DFT results

When rhombohedral NaAsTe2 (R3m, rhombohedral) is calculated with DD-r2SCANH, the calculated band gap Eg is 0.99 eV.

When PdSnTe (F-43m) is calculated with HISS+SOC, the DOS near EF (about ±0.2 eV) is 0.101 states/eV per atom.

When monoclinic In4N2PSb (Cm, monoclinic) is calculated with SevenNet-l3i5 (machine-learned potential), the lowest zone-center optical phonon frequency (negative if imaginary) is 36.62 cm^-1.

We ran MACE-MPA-0 (machine-learned potential) on MoVP (P-62m) and found that its ΔHf is -0.60 eV per atom.

We ran TPSS on SrCuSi (P4/nmm) and found that its DOS near EF (about ±0.2 eV) is 0.481 states/eV per atom.

When monoclinic Sr2CN2I2 (C2/m, monoclinic) is calculated with PET-OMAD-S (machine-learned potential), the volume is 27.7 Å3/atom.

We ran RPA@r2SCAN on tetragonal distrontium silicate (Sr2SiO4) (I4/mmm, tetragonal) and found that its ΔHf is -3.13 eV per atom. When Sr2SiO4 (phase not stated) is measured, the formation enthalpy is -2304.5 kJ/mol (298 K).

When Mg4ZnSe5 (R3m) (-1.5% uniaxial strain along [1-100]) is calculated with r²SCAN, the volume is 25.4 Å3/atom.

When trigonal Ta4CP2N (P-3m1, trigonal) is calculated with GGA-PBEsol, the lowest zone-center optical phonon frequency (negative if imaginary) is 83.84 cm^-1.

We ran HISS on rhombohedral CdZn4S3Te2 (R3m, rhombohedral) (biaxially strained by +1.5% in the (11-20) plane) and found that its calculated minimum direct energy gap is 1.475 eV, its strain energy is 3.885 meV atom⁻¹ and its average in-plane normal stress (+ tensile, − compressive) is 1.708 GPa.

When tetragonal ZrNbZn6 (P4/mmm, tetragonal) is calculated with optB86b-vdW, the volume is 15.7 Å3/atom.

When trigonal Rb2NaRhH6 (P-3m1, trigonal) is calculated with BLYP, the electron effective mass m* is 1.00 m0.

We ran LDA on cubic LiHfRhSn (F-43m, cubic) and found that its volume is 15.8 Å3/atom.

When tetragonal NbTaW2Mo4 (P4/mmm, tetragonal) is calculated with HISS, the DOS near EF (about ±0.2 eV) is 0.332 states/eV per atom.

When hexagonal RuGa2Al6 (P-62m, hexagonal) is calculated with r²SCAN, the ΔHf is -0.21 eV per atom.

When M'-gadolinium orthotantalate (biaxially strained by -1% in the (001) plane) is calculated with rev-vdW-DF2+U, the magnetization M is 1.17 μB per atom. When unstrained GdTaO4 (C2/c) is measured, the saturation moment per atom is 1.147 μB (powder, saturating magnetisation at 2 K and 9 T).